Compound	Space group	Case	Functional	Remark	Result	measured
Al3AsSb2	P3m1	+1.5% equibiaxial strain in (11-20)	DFT-PBE	-	strain energy per atom 4.329 meV/atom; mean in-plane stress σ_∥ (positive = tensile) 1.660 GPa	-
Br2Co	P-3m1	-	DFT (LDA)	-	bulk modulus K 33 GPa	bulk modulus = 24.9 GPa
BaO6PbTi2	Cm	in the BaPbZr2O6 lattice	DFT-PBEsol	doubtful: a control may not isolate what it is meant to, or may not be quite as described	computed E_g 2.88 eV	-
ordered Cd0.25Zn0.75Te	Pm	-	DFT-PBEsol	-	V/N 29.3 A^3/atom	-
ordered MoSeTe0.25S0.75	Cm	uniaxial strain ∥ [100]: +3%, transverse dimensions constant	PBE+D3(BJ)	-	electron band mass 0.61 mₑ	-
alpha-quartz O2Si	-	-	LAK	-	energy relative to the P6422 phase -11.58 meV/atom	-
La2YAl3O9	Cmmm	-	PBE0@PBE	-	computed minimum direct band gap 5.970 eV	-
chalcopyrite MgP2Si	I-42d	uniaxially strained by -1.6% along [001]	SCAN	-	V/N 20.6 A^3/atom	unstrained MgP2Si (I-42d): volume = 20.65 Å³/atom (diffraction)
HTa2	C2/m	-	DFT-r2SCAN	-	DOS within ~0.2 eV of E_F 0.501 states/eV per atom; Fermi velocity averaged over the Fermi surface 5.622 10⁵ m/s	-
AlMo6Sn	Pm-3	-	DFT-PBE	-	DOS within ~0.2 eV of E_F 0.580 states/eV per atom	-
PbCdI4	P3m1	-	PBE+D3(BJ)	-	m_h* (harmonic average over directions) 1.011 mₑ	-
CdPt2Se3	P-3m1	-	PET-OMat-S (machine-learned potential)	-	elastic tensor component C44 20.26 GPa; Poisson's ratio ν_H in the Hill approximation 0.306; longitudinal wave velocity of the polycrystalline aggregate 3.058 km s⁻¹; polycrystalline shear wave velocity 1.617 km s⁻¹; elastic-constant Debye temperature T_D 192.7 K	-
CaMn2O8Si2	P1	-	PBE+U	-	V/N 13.0 A^3/atom	-
ordered Mg0.25Zn0.75O	P3m1	+2.4% equibiaxial strain in (11-20)	rigid-ion Morse (force field)	-	strain energy per atom 6.850 meV/atom; mean in-plane stress σ_∥ (positive = tensile) 4.095 GPa	-
Cu2Sc	P6/mmm	P = 3 GPa	SevenNet-0 (machine-learned potential)	-	V/N 15.4 A^3/atom	-
InO6TlV2	R-3	R-3 ordering, 100% unlike pairs	DFT-PBE	-	V/N 24.8 A^3/atom	-
ordered Sn0.375Ge0.625S0.5Se0.5	-	two-dimensional structure	DFT (LDA)	-	computed minimum direct band gap 0.831 eV	-
AlLa2O6Sc	C2/m	-	DFT-r2SCAN	-	V/N 12.1 A^3/atom	-
AgAu2Cu	Fm-3m	-	DFT-PBEsol	-	V/N 15.6 A^3/atom	-
GaO4P	Pnma	-	DFT-r2SCAN	-	electron band mass 0.43 mₑ	-
PdPt2Si4Ti	Pm	-	revPBE	-	ΔH_f -0.54 eV atom⁻¹	-
ordered GaTe0.25Se0.75	P3m1	-	PBE+D3(BJ)	-	electron band mass 0.09 mₑ	-
O6SnSr2Zr	I4/m	+0.75% equibiaxial strain in (001)	DFT-r2SCAN	-	unit cell dimension a 5.785 Å; cell parameter along the c axis 8.240 Å; ρ 5.794 g/cc; mean nearest-neighbour distance 2.177 Å; shortest Zr–X distance (X in the first shell) 2.072 Å; first-shell Zr bond distance (max.) 2.097 Å	-
CaHgOS	P6_3mc	-1.6% equibiaxial strain in (0001)	DFT (LDA)	-	computed E_g 0.63 eV	-